Computed values

When Na3Ca2Cl7 (Cmc21) is calculated with DFT (r2SCAN), the enthalpy of formation is -2.40 eV/atom.

We ran hybrid DFT (HSE06) on beta-AlAgO₂ and found that its calculated energy gap is 2.39 eV. In the lab, AlAgO2 (Pna21) shows a band gap of 2.95 eV (powder).

When Li2ZnGeO4 (Pc) is calculated with DFT (r2SCAN), the highest piezoelectric coupling k² for thickness-longitudinal vibration is 7.9 %, the maximum longitudinal piezoelectric strain coefficient is 8.6 pC/N, the e_33,max is 0.92 C m⁻², the largest thin-film transverse piezoelectric coefficient e31,f is 0.75 C m⁻², the g_33,max is 116.6 mV m/N and the max. harvester FoM e31,f²/ε is 8.2 GPa.

We ran r2SCAN+rVV10 on rhombohedral Bi₃Sb (R3m) and found that its modulus of rigidity (G) is 19 GPa and its Young's modulus (Y) is 48 GPa.